Al4Te3SeAt4 (space group P1) by r2SCAN+D3(BJ) => computed direct gap E<sub>g</sub>,dir 1.543 eV
ordered In<sub>0.375</sub>Ga<sub>0.375</sub>Al<sub>0.25</sub>Sb (space group R3m) by DFT (PBEsol) (remark: without LO-TO splitting) => ω<sub>max</sub>(Γ) 313 1/cm
AlAs<sub>4</sub>BGaIn (space group Pm) by HSE06 hybrid DFT => average distance between In and its 4 nearest neighbours 2.583 Å, average distance between Al and its 4 nearest neighbours 2.443 Å
post-perovskite MgGeO3 (space group Cmcm), +1.5% uniaxial strain along [010] by HSE06 hybrid DFT => computed band gap 4.6 eV [measured: unstrained MgGeO3 (Pbca): optical gap 5.68 eV (polycrystal, 295 K, diffuse reflectance)]